ZrSiC$_{2}$ (space group P3m1), P3m1 ordering, 12% unlike pairs by PET-OMat-S (machine-learned potential) -> volume 13.5 Å³/atom
SmS (space group Fm-3m), uniaxially strained by +2% along [110] by DFT (PBEsol) -> D(E) averaged from about 0.2 eV below to about 0.2 eV above E$_{F}$ 4.039 states/eV per atom, mean magnitude of the group velocity on the Fermi surface 0.517 10⁵ m/s, DOS spin polarization near E$_{F}$ 95.75 %, highest spin magnetic moment among all atomic sites 5.471 μB, strain energy 2.495 meV atom⁻¹, σ (uniaxial, tension positive) 1.827 GPa
WMo3 (space group P4/mmm) by PW91 -> D(E) averaged from about 0.2 eV below to about 0.2 eV above E$_{F}$ 0.544 states/eV per atom
AgCrS2 (space group R3m), +2% biaxial strain in the (0001) plane, other dimensions held by PET-OMat-S (machine-learned potential) -> softest optical mode frequency at q = 0 (negative if unstable) 17.81 cm⁻¹
Si$_{4}$SSe$_{7}$ (space group C2) by r2SCAN meta-GGA -> hole effective mass (harmonic mean over directions) 1.048 m_0
chalcopyrite CuAlS$_{2}$, +4.5% strain along [100], no Poisson relaxation by DFT (PBE) (remark: doubtful) -> strain energy 11.87 meV atom⁻¹
SOD-MgO by rVV10 -> volume 14.8 Å³/atom; vs experiment: MgO (Fm-3m): volume 9.34 Å³/atom (300 K, diffraction)
HfSiN$_{2}$ (space group P-6m2) by PET-OMat-S (machine-learned potential) -> softest optical mode frequency at q = 0 (negative if unstable) 126.0 cm⁻¹
TiTaSnTe6 (space group P3m1), at 4 GPa by PBE+D3(BJ) -> volume 24.9 Å³/atom
HfZrSn$_{2}$Se$_{8}$, freestanding sheet by WC -> hole effective mass (harmonic mean over directions) 0.273 m_0
CsCl-type LiHg (space group Pm-3m) by PET-OMAD-S (machine-learned potential) -> ΔE$_{f}$ -0.43 eV per atom; vs experiment: formation enthalpy -20.8 kcal/mol, or -0.451 eV/atom
PbZnSSe (space group P4/mmm) by r2SCAN meta-GGA -> D(E) averaged from about 0.2 eV below to about 0.2 eV above E$_{F}$ 0.185 states/eV per atom, mean magnitude of the group velocity on the Fermi surface 7.213 10⁵ m/s
MoCo$_{2}$Al (space group Fm-3m), uniaxially strained by +1.5% along [001] by DFT-LDA -> magnetic moment 0.42 Bohr magnetons per atom
InAlO$_{3}$ (space group P6$_{3}$/mmc) by r2SCAN meta-GGA -> computed minimum direct energy gap 3.338 eV
InBi (space group P6$_{3}$/mmc) by DFT-LDA -> B$_{0}$ 53 GPa
greenockite (CdS), -1.5% biaxial strain parallel to (0001) by DFT (PBEsol) -> computed E$_{gap}$ 0.95 eV; vs experiment: unstrained CdS (P63mc): band gap 2.4 eV (bulk)
RbCaInP$_{2}$ (space group P-4m2), -1.2% biaxial strain parallel to (001) by PBEsol+D3(BJ) -> computed minimum direct energy gap 1.159 eV
Ba$_{2}$H$_{3}$NSe$_{6}$ (space group P-62m) by r2SCAN meta-GGA -> volume 24.7 Å³/atom
WMoSTe$_{3}$ (space group P3m1), -1.2% biaxial strain parallel to (0001) by r2SCAN meta-GGA -> hole effective mass (harmonic mean over directions) 1.316 m_0
Hf2Zr2Se4Te3S, sheet, +1% uniaxial strain along a shortest lattice vector by HSE06 hybrid DFT (remark: doubtful: the step to a band edge, which was taken from another method's bands, may not hold here) -> computed minimum direct energy gap 0.179 eV
Sn3Si5Ge8 (space group Cm), Cm order with 54% unlike pairs by PET-OMat-S (machine-learned potential) -> ΔE$_{f}$ 0.06 eV per atom
Ba$_{2}$BiTaO$_{6}$ (space group R-3), -3% biaxial strain parallel to (0001) by r2SCAN meta-GGA -> hole effective mass (harmonic mean over directions) 0.391 m_0
hexagonal diamond Si by rVV10 -> computed minimum direct energy gap 1.020 eV; vs experiment: Si (Fd-3m): smallest direct gap 3.37 eV (298 K)
Zn$_{4}$Se$_{3}$Te (space group Cm) by DFT (PBE) -> ΔE$_{f}$ -0.63 eV per atom